Simulation summary

Task: estimate the GGA-PBEsol result for the (211) face of Y$_{2}$CoN$_{2}$ [I4/mmm].
Answer: surface energy per unit area 1.6 J m⁻²

Q: What does r²SCAN give for SrSnO$_{2}$ [P4/nmm]?
A: The magnetization M is 0.0 μ_B/atom.

Q: What does r2SCAN+rVV10 give for pyrite-type iron diselenide?
A: The compression modulus is 130 GPa.
Experimentally, FeSe2 (marcasite-type orthorhombic, Pnnm) has a bulk modulus of 121.6 GPa (single crystal, 300 K, single-crystal X-ray microdiffraction in diamond anvil cell).

Task: estimate the r²SCAN result for Ni3Pd5Cu4 [P4/mmm] (remark: the magnetic order is undecided).
Answer: magnetization M 0.2 μ_B/atom

Task: estimate the r2SCAN+rVV10 result for ScIn$_{5}$S$_{4}$ [P$\bar{3}$].
Answer: ΔH$_{f}$ -0.8 eV atom⁻¹

Task: estimate the DFT-LDA result for MnS2 [Pa-3].
Answer: magnetization M 0.3 μ_B/atom

Task: estimate the r²SCAN result for Li$_{8}$Ti$_{9}$C$_{79}$ [Cmmm].
Answer: compression modulus 135 GPa

Task: estimate the r2SCAN+rVV10 result for AuRhGe$_{2}$S$_{6}$ [Pm].
Answer: atomic volume 21 A^3/atom

Q: What does r2SCAN+U give for LaCu7O12 [Im-3]?
A: The ΔH$_{f}$ is -1.0 eV atom⁻¹.

Q: What does HSE give for Pd$_{3}$Si$_{2}$S$_{6}$ [R$\bar{3}$m]?
A: The calculated minimum direct band gap is 2.40 eV.

Task: estimate the r2SCAN+rVV10 result for the (100) surface of Bi2Sb2TeSe5 [P21/m].
Answer: surface energy per unit area 0.2 J m⁻²

Q: What does r²SCAN give for BiGaO$_{3}$ [Pmc2$_{1}$]?
A: The magnetization M is 0.0 μ_B/atom.

Task: estimate the r2SCAN+rVV10 result for the (102) surface of In2SnTe [I-42d].
Answer: surface energy per unit area 0.5 J m⁻²

Task: estimate the r²SCAN result for the (01$\bar{1}$2) face of Ca$_{4}$Y$_{2}$Mn$_{3}$Al$_{9}$ [P$\bar{3}$m1].
Answer: surface energy per unit area 1.2 J m⁻²

Task: estimate the r²SCAN result for Ba$_{3}$FeTiN$_{4}$ [Cmce].
Answer: ρ$_{calc}$ 5.32 g/cm^3, E$_{hull}$ (compound itself excluded from the hull) -15 meV per atom and cohesive energy of the solid 4.92 eV atom⁻¹

Task: estimate the r²SCAN result for Cs$_{2}$Mg$_{3}$H$_{8}$ [C2/m] (remark: the crystal is unstable).
Answer: energy cost of H$_{2}$ loss 0.35 eV per molecule